## Al2Ru in P4/mmm
PBEsol results
incompressibility: 168 GPa

## ordered Sr0.75Ca0.25ClBr in Cm
r²SCAN results
highest Γ-point phonon frequency of the simulation cell: 208.7 cm-1
mixing energy relative to SrClBr and CaClBr in the P21/m structure: 3.673 meV/atom

## CrSi2 in I4/mmm
SevenNet-0 (machine-learned potential) results
V/N: 12 Å³/atom
experiment: CrSi2 (P6422): volume 12.02 Å³/atom (diffraction)

## In4BiSb3 in I4mm, under 2 GPa pressure
r²SCAN results
V/N: 29 Å³/atom

## TiAuGa2 in P4/mmm
MACE-MPA-0 (machine-learned potential) results
elastic stiffness c44: 54.72 GPa
ν (Hill average): 0.314
polycrystalline longitudinal sound velocity: 4.305 km/s
polycrystalline transverse sound velocity: 2.242 km/s
θD from elastic constants: 295.9 K

## Ta6C5 in C2/m
LAK results
remark: doubtful: it includes the strain energy of another functional's geometry
E_form: -0.7 eV per atom

## ordered Sc0.25Ga0.25Al0.5N in Cm
LDA results
remark: doubtful: it includes the strain energy of another functional's geometry
E_form: -1.5 eV per atom

## Cd2MgSeTe2 in Cm
PBEsol results
hole effective mass (harmonic mean over directions): 0.238 m0
Hill shear modulus: 13.68 GPa
Hill-averaged Young's modulus: 37.07 GPa
ν (Hill average): 0.355
polycrystalline longitudinal sound velocity: 3.450 km/s

## Y2PtAl3 in R-3m
MACE-MPA-0 (machine-learned potential) results
Hill shear modulus: 58.18 GPa
Hill-averaged Young's modulus: 144.5 GPa
elastic stiffness c11: 173.4 GPa
elastic stiffness c12: 57.37 GPa
elastic stiffness c13: 55.08 GPa
elastic stiffness c33: 157.4 GPa

## Mo3Ni in Pm-3n
MACE-MPA-0 (machine-learned potential) results
V/N: 15 Å³/atom

## NaInSe2 in R3m
r²SCAN results
unit cell dimension a: 3.973 Å
unit cell dimension c: 21.49 Å
ρ: 5.015 g/cm3
nearest-neighbor distance averaged over all atoms: 2.839 Å

## TiW5Si4 in P4/mmm
r²SCAN results
ρ: 12.40 g/cm3
nearest-neighbor distance averaged over all atoms: 2.644 Å
unit cell dimension a: 3.216 Å
unit cell dimension c: 13.97 Å
mean first-shell distance at the W site: 2.821 Å